First-principles data

Task: estimate the hybrid DFT (HSE06) result for Li2Hg2O2(O2) (P-1, #2).
Answer: theoretical minimum direct band gap 2.07 eV

Q: What does hybrid DFT (HSE06) give for Ag2W2O7 (silver tungsten oxide) (Cmc21, #36)?
A: The theoretical minimum direct band gap is 2.89 eV, the theoretical fundamental gap including spin–orbit effects is 2.82 eV, the density is 7.76 g cm⁻³ and the energy relative to competing phases is 49 meV atom⁻¹.

Q: What does hybrid DFT (HSE06) give for RbRaAs (rubidium radium arsenide) (Pnma, #62)?
A: The theoretical minimum direct band gap is 1.05 eV.

Q: What does hybrid DFT (HSE06) give for La2CuTi4O12 (lanthanum copper titanium oxide) (Cmmm, #65)?
A: The theoretical minimum direct band gap is 2.61 eV, the density is 5.44 g cm⁻³ and the energy relative to competing phases is 118 meV atom⁻¹.

Q: What does hybrid DFT (HSE06) give for SiB5C (C2/m, #12)?
A: The theoretical minimum direct band gap is 3.51 eV.

Task: estimate the r²SCAN+rVV10 result for Sb2O5 (C2/c, #15) (no spin).
Answer: theoretical minimum direct band gap 1.46 eV

Task: estimate the hybrid DFT (HSE06) result for La2MnCd2P4 (lanthanum manganese cadmium phosphide) (P63/mmc, #194).
Answer: theoretical minimum direct band gap 0.85 eV

Task: estimate the r²SCANh result for Li17Mg5Mn4N16 (lithium magnesium manganese nitride) (P1, #1).
Answer: theoretical minimum direct band gap 0.97 eV, density 2.69 g cm⁻³ and energy relative to competing phases 51 meV atom⁻¹

Q: What does DFT (r2SCAN) give for BeAlON (P63mc, #186)?
A: The theoretical minimum direct band gap is 5.84 eV.

Task: estimate the r²SCAN+rVV10 result for CuMoS2 (copper molybdenum sulfide) (F-43m, #216).
Answer: theoretical minimum direct band gap 0.95 eV

Task: estimate the r²SCAN+rVV10 result for ZrN2O5 (C2/m, #12).
Answer: theoretical minimum direct band gap 3.72 eV

Task: estimate the HSE06+D3 result for BiCo2GaO5 (bismuth cobalt gallium oxide) (Cmcm, #63).
Answer: theoretical minimum direct band gap 3.48 eV and density 8.17 g cm⁻³

Q: What does r²SCAN+rVV10 give for Pd3SnO5 (palladium tin oxide) (C2/c, #15)?
A: The theoretical minimum direct band gap is 0.77 eV.

Experiment gives MgTe (F-43m) a band gap of 3.5 eV (quoted in the Experimental column of Table 1).
Q: What does hybrid DFT (HSE06) give for MgTe (magnesium telluride) (P4/nmm, #129)?
A: The theoretical minimum direct band gap is 2.58 eV.

Task: estimate the r²SCAN+U result for CrMo2BO6 (Pnma, #62).
Answer: theoretical minimum direct band gap 2.40 eV

Experiment gives BaO (NaCl type, Fm-3m) a smallest direct gap of 3.98 eV (single crystal, 2 K, direct gap at X point).
Task: estimate the DFT (r2SCAN) result for BaO (barium oxide) (I-43d, #220).
Answer: theoretical minimum direct band gap 2.49 eV